Computed values

compound	symmetry	system	theory	calculated E<sub>g</sub> [eV]	expt.
ZrIr2Co	P4/mmm	-3.6% biaxial strain in the (100) plane	PBEsol+DMFT	0.00	-
arsenic selenide (As<sub>2</sub>Se<sub>3</sub>)	No. 164	-	HSE06+D3(BJ)	0.80	As2Se3 (P21/c): band gap 1.99 eV (an indirect gap, at 10 K, by electroabsorption, on a single crystal)